MgCdH4F8 in F222 was studied in r2SCAN, where its volume per atom equals 9.2 A^3/atom.
Within PET-OMat-S (machine-learned potential), cubic NpFe₂ in Fd3̄m is found to have a volume per atom of 13.6 A^3/atom. Experimentally, it has a volume of 15.19 Å³/atom (diffraction).